| Formula | Symmetry | Functional | V/N [A^3/atom] | expt. |
|---|---|---|---|---|
| gamma-magnesium dihydride | Pbcn, No. 60 | r2SCAN+rVV10 | 9.8 | MgH2 (P42/mnm): volume = 10.27 Å³/atom (diffraction) |
| Sn15AlO32 | Fmmm, No. 69 | B3LYP | 12.2 | - |
| Y2Cu2Sn | Cmmm | r²SCAN | 21.2 | - |
| Nb16MgCa7O32 | Cm, No. 8 | r2SCANh | 12.3 | - |